With r2SCAN, we obtain for V$_{2}$Re (P$\bar{3}$m1) a ρ$_{calc}$ of 11.73 g/cm^3, an average distance from each atom to its closest neighbor of 2.583 Å, an a-axis length of 4.208 Å, a lattice parameter c of 2.661 Å and a mean distance d$_{avg}$ of the 8 nearest atoms from the Re site of 2.602 Å.

With r2SCAN, we obtain for La$_{4}$Pd$_{3}$O$_{8}$ (I4/mmm) a ρ$_{calc}$ of 7.564 g/cm^3, an average distance from each atom to its closest neighbor of 2.223 Å, an a-axis length of 4.139 Å, a lattice parameter c of 25.70 Å and a mean distance d$_{avg}$ of the 4 nearest atoms from the Pd site of 2.070 Å.

With r2SCAN, we obtain for Zn$_{2}$CdSe$_{3}$ (Cmc2$_{1}$) a ρ$_{calc}$ of 5.400 g/cm^3, an average distance from each atom to its closest neighbor of 2.488 Å, an a-axis length of 12.33 Å, a b-axis lattice constant of 7.124 Å, a lattice parameter c of 6.721 Å and a mean bond length at the Cd site for 4-fold coordination of 2.654 Å.

With PBEsol, we obtain for Sc2RhSn (P4/mmm) a ρ$_{calc}$ of 6.771 g/cm^3, an average distance from each atom to its closest neighbor of 2.856 Å, an a-axis length of 3.186 Å, a lattice parameter c of 7.527 Å and a mean distance d$_{avg}$ of the 8 nearest atoms from the Rh site of 2.768 Å.

With PBEsol, we obtain for Ta8ZrNb3 (C2/m) a ρ$_{calc}$ of 14.02 g/cm^3, an average distance from each atom to its closest neighbor of 2.827 Å, an a-axis length of 9.329 Å, a b-axis lattice constant of 9.322 Å, a lattice parameter c of 5.478 Å and an angle β between the conventional lattice vectors a and c of 115.3 °.

With r2SCAN, we obtain for B20 NiSi a ρ$_{calc}$ of 6.477 g/cm^3, an average distance from each atom to its closest neighbor of 2.334 Å, an a-axis length of 4.465 Å and a mean distance d$_{avg}$ of the 13 nearest atoms from the Ni site of 2.557 Å. Experimentally, NiSi (orthorhombic, Pnma) has a density of 5.97 g/cm³ (calculated from X-ray lattice constants).

With r2SCAN, we obtain for Ir$_{2}$ZnGe (P4/mmm) a ρ$_{calc}$ of 15.66 g/cm^3, an average distance from each atom to its closest neighbor of 2.608 Å, an a-axis length of 3.022 Å, a lattice parameter c of 6.067 Å and a mean distance d$_{avg}$ of the 8 nearest atoms from the Ge site of 2.596 Å.

With r2SCAN, we obtain for CaTe (P6$_{3}$/mmc) (P = 1.5 GPa, initial structure: wurtzite) a ρ$_{calc}$ of 3.653 g/cm^3, an average distance from each atom to its closest neighbor of 3.065 Å and a minimum distance from Ca to any other atom of 3.065 Å. When CaTe (B1, Fm-3m) at ambient pressure is measured, the density is 4.33 g/cm³.

Calculations on KTlH2F4 (I422) with r2SCAN yield a ρ$_{calc}$ of 4.624 g/cm^3, an average distance from each atom to its closest neighbor of 1.561 Å, an a-axis length of 5.722 Å, a lattice parameter c of 7.052 Å and a mean first-shell distance at the F site of 1.139 Å.

Calculations on CaIn2O4 (Fd-3m) (-3.6% biaxial strain in the (001) plane) with HSE06 yield a ρ$_{calc}$ of 5.718 g/cm^3, an average distance from each atom to its closest neighbor of 2.170 Å, a minimum first-shell distance around Ca of 2.217 Å, a longest Ca–X distance (X = first-shell neighbor) of 2.217 Å and a strain perpendicular to the (001) plane of 4.791 %.

Calculations on MgZnS$_{2}$ (Pmc2$_{1}$) with r2SCAN yield a ρ$_{calc}$ of 3.022 g/cm^3, an average distance from each atom to its closest neighbor of 2.364 Å, an a-axis length of 3.907 Å, a b-axis lattice constant of 6.794 Å, a lattice parameter c of 6.368 Å and a mean distance d$_{avg}$ of the 4 nearest atoms from the S site of 2.395 Å.

Calculations on BaCaW$_{2}$S$_{8}$ (I$\bar{4}$) with r2SCAN yield a ρ$_{calc}$ of 4.162 g/cm^3, an average distance from each atom to its closest neighbor of 2.346 Å, an a-axis length of 6.365 Å, a lattice parameter c of 15.79 Å, a mean bond length at the Ba site for 8-fold coordination of 3.233 Å and a mean bond length at the Ca site for 8-fold coordination of 3.094 Å.

Calculations on Sr$_{4}$O$_{2}$SBr$_{2}$ (C2/m) with r2SCAN yield a ρ$_{calc}$ of 3.942 g/cm^3, a b-axis lattice constant of 4.171 Å, a lattice parameter c of 7.663 Å, an angle β between the conventional lattice vectors a and c of 109.5 ° and a mean first-shell distance at the Sr site of 2.360 Å.

With r2SCAN, we obtain for Mg2CoAg (P4/mmm) (remark: doubtful: a missing or small moment may come from starting with too little spin, or none) a ρ$_{calc}$ of 5.761 g/cm^3, an average distance from each atom to its closest neighbor of 2.672 Å, an a-axis length of 3.125 Å, a lattice parameter c of 6.358 Å and a mean distance d$_{avg}$ of the 12 nearest atoms from the Co site of 2.786 Å.

Calculations on Ca$_{2}$La$_{4}$Hf$_{2}$ON (I4/mmm) with r2SCAN yield a ρ$_{calc}$ of 6.670 g/cm^3, an average distance from each atom to its closest neighbor of 2.644 Å, an a-axis length of 7.342 Å, a lattice parameter c of 9.448 Å and a mean distance d$_{avg}$ of the 12 nearest atoms from the Hf site of 3.564 Å.

Calculations on ZrWTiN$_{2}$ (Cc) with r2SCAN yield a ρ$_{calc}$ of 9.584 g/cm^3, an average distance from each atom to its closest neighbor of 2.107 Å, an a-axis length of 9.067 Å, a b-axis lattice constant of 5.286 Å, a lattice parameter c of 5.996 Å and an angle β between the conventional lattice vectors a and c of 122.2 °.

With PBEsol, we obtain for InSnSb (P3m1) a ρ$_{calc}$ of 6.930 g/cm^3, an average distance from each atom to its closest neighbor of 2.999 Å, an a-axis length of 4.249 Å, a lattice parameter c of 5.445 Å and a mean distance d$_{avg}$ of the 6 nearest atoms from the In site of 3.096 Å.

With HSE06, we obtain for Sc$_{4}$YAlN$_{6}$ (Amm2) a ρ$_{calc}$ of 4.575 g/cm^3, an average distance from each atom to its closest neighbor of 2.143 Å, an a-axis length of 4.545 Å, a b-axis lattice constant of 4.540 Å, a lattice parameter c of 13.36 Å and a mean distance d$_{avg}$ of the 6 nearest atoms from the Y site of 2.301 Å.

With r2SCAN, we obtain for Be3CdZn2Se6 (P3m1) a ρ$_{calc}$ of 4.941 g/cm^3, an average distance from each atom to its closest neighbor of 2.322 Å, an a-axis length of 3.857 Å, a lattice parameter c of 19.41 Å and a mean distance d$_{avg}$ of the 4 nearest atoms from the Se site of 2.390 Å.

Calculations on Na2SbO3F (I4mm) with r2SCAN yield a ρ$_{calc}$ of 4.294 g/cm^3, an average distance from each atom to its closest neighbor of 2.026 Å, an a-axis length of 3.867 Å, a lattice parameter c of 12.14 Å and a mean distance d$_{avg}$ of the 9 nearest atoms from the Na site of 2.663 Å.

With r2SCAN, we obtain for SrThF$_{6}$ (R$\bar{3}$) a ρ$_{calc}$ of 3.568 g/cm^3, an average distance from each atom to its closest neighbor of 2.260 Å, an a-axis length of 6.584 Å, a lattice parameter c of 16.13 Å and a mean distance d$_{avg}$ of the 2 nearest atoms from the F site of 2.328 Å.

Calculations on HfZrTiTeSe$_{5}$ (P1) with r2SCAN+D3(BJ) yield a ρ$_{calc}$ of 6.119 g/cm^3, an average distance from each atom to its closest neighbor of 2.620 Å, an a-axis length of 6.466 Å, a b-axis lattice constant of 6.468 Å, a lattice parameter c of 7.299 Å and a mean distance d$_{avg}$ of the 3 nearest atoms from the Se site of 2.638 Å.

With r2SCAN, we obtain for Li$_{3}$Sb (Pm$\bar{3}$n) a ρ$_{calc}$ of 3.298 g/cm^3, an average distance from each atom to its closest neighbor of 2.695 Å, an a-axis length of 5.236 Å and a mean distance d$_{avg}$ of the 12 nearest atoms from the Sb site of 2.927 Å. In the lab, Li3Sb (phase not stated) shows a density of 3.2 g/cm³ (290 K).

Calculations on Si$_{3}$GeS$_{8}$ (I$\bar{4}$2m) with r2SCAN+D3(BJ) yield a ρ$_{calc}$ of 2.706 g/cm^3, an average distance from each atom to its closest neighbor of 2.152 Å, an a-axis length of 4.788 Å, a lattice parameter c of 22.13 Å, a mean bond length at the Ge site for 4-fold coordination of 2.232 Å and a mean bond length at the Si site for 4-fold coordination of 2.147 Å.

Calculations on Sr$_{3}$BaO$_{4}$ (Pm$\bar{3}$m) with HSE06 yield a ρ$_{calc}$ of 5.286 g/cm^3, an average distance from each atom to its closest neighbor of 2.632 Å, an a-axis length of 5.264 Å and a mean distance d$_{avg}$ of the 6 nearest atoms from the Ba site of 2.632 Å.

With PBEsol, we obtain for YGa2 (P6/mmm) a ρ$_{calc}$ of 6.254 g/cm^3, an average distance from each atom to its closest neighbor of 2.648 Å, an a-axis length of 4.161 Å, a lattice parameter c of 4.044 Å and a mean distance d$_{avg}$ of the 14 nearest atoms from the Y site of 3.269 Å. In experiments on it, a = 4.217, c = 4.111 Å (diffraction).

With r2SCAN, we obtain for MgPt$_{6}$Ga (P4/mmm) a ρ$_{calc}$ of 17.46 g/cm^3, an average distance from each atom to its closest neighbor of 2.759 Å, an a-axis length of 3.920 Å, a lattice parameter c of 7.829 Å and a mean distance d$_{avg}$ of the 12 nearest atoms from the Ga site of 2.760 Å.

With r2SCAN, we obtain for Si$_{3}$Ge$_{5}$ (Pmm2) a ρ$_{calc}$ of 4.280 g/cm^3, an average distance from each atom to its closest neighbor of 2.395 Å, an a-axis length of 3.944 Å, a b-axis lattice constant of 7.891 Å, a lattice parameter c of 5.577 Å and a mean distance d$_{avg}$ of the 4 nearest atoms from the Si site of 2.395 Å.

Calculations on Ir2Rh2Cu (Cm) with r2SCAN yield a ρ$_{calc}$ of 16.04 g/cm^3, an average distance from each atom to its closest neighbor of 2.657 Å, an a-axis length of 8.452 Å, a b-axis lattice constant of 3.785 Å, a lattice parameter c of 5.980 Å and an angle β between the conventional lattice vectors a and c of 135.0 °.

Calculations on NaLiSrSe$_{2}$ (P3m1) with r2SCAN yield a ρ$_{calc}$ of 3.551 g/cm^3, an average distance from each atom to its closest neighbor of 2.837 Å, a mean bond length at the Li site for 4-fold coordination of 2.783 Å and a mean bond length at the Na site for 4-fold coordination of 2.785 Å.

Calculations on BiSBr (P3m1) with r2SCAN+D3(BJ) yield a ρ$_{calc}$ of 5.946 g/cm^3, an average distance from each atom to its closest neighbor of 2.832 Å, an a-axis length of 4.054 Å, a lattice parameter c of 6.297 Å and a mean distance d$_{avg}$ of the 3 nearest atoms from the Bi site of 2.724 Å. Experiment gives BiSBr (Pnma) a density of 6.83 g/cm³ (298 K, X-ray).

Calculations on PdAuIn$_{2}$ (P4/mmm) with r2SCAN yield a ρ$_{calc}$ of 11.83 g/cm^3, an average distance from each atom to its closest neighbor of 2.877 Å, an a-axis length of 3.377 Å, a lattice parameter c of 6.561 Å and a mean distance d$_{avg}$ of the 8 nearest atoms from the Au site of 2.939 Å.